First-principles data

PBEsol+DMFT gives Mn5Al (space group P4/mmm, #123) a calculated band gap of 0.00 eV.

r2SCANh gives Mg4TaNbN6 (space group Cm, #8) (+2.4% biaxial strain in (100), no Poisson relaxation) a calculated band gap of 3.88 eV.

hybrid DFT (HSE06) predicts that Cd2Sn2As2BiSb (space group C2, #5) (uniaxial strain ∥ [100]: +1.2%) (remark: doubtful: the gap is so narrow that the bands may be crossed or inverted) has a calculated band gap of 0.08 eV.

DFT-PBEsol predicts that Pd3AlGa2O6 (space group C2/m) has a calculated band gap of 0.00 eV.

TASK predicts that Sc2InAl2N5 (space group R-3m, #166) has a calculated band gap of 1.72 eV.

HSEsol+SOC gives Nb2PtAu (space group P4/mmm, #123) a calculated band gap of 0.00 eV.

optB88-vdW gives SnGeSeTe (space group P21/m) a calculated band gap of 0.52 eV.

evGW0@r2SCAN predicts that RbNaMgO2 (space group C2/c, #15) (+3% biaxial strain in (001), no Poisson relaxation) has a calculated band gap of 5.00 eV.

hybrid DFT (HSE06) predicts that TaW3Ru2 (space group Cmmm) has a calculated band gap of 0.00 eV.

hybrid DFT (HSE06) predicts that HfZn (space group P4/mmm, #123) (using the TiZn cell parameters) has a calculated band gap of 0.00 eV.

B3LYP gives rutile GeO2 (space group P42/mnm) (-2% uniaxial strain along [110]) a calculated band gap of 4.10 eV. Experiment gives unstrained GeO2 (rutile, P42/mnm) a band gap of 4.68 eV (10 K, optical absorption).

AM05 gives NbTiCN (space group P-6m2, #187) a calculated band gap of 0.00 eV.

hybrid DFT (HSE06) gives In3P2As (space group P-4m2, #115) a calculated band gap of 1.04 eV.

DFT (LDA) predicts that CsHgBiBr3Cl3 (space group P1, #1) has a calculated band gap of 2.66 eV.

DFT (LDA) gives Cd3ZnSTe3 (space group R3m) a calculated band gap of 0.20 eV.

HSE12 predicts that NaAgHgGeSSe3 (space group P1, #1) has a calculated band gap of 1.57 eV.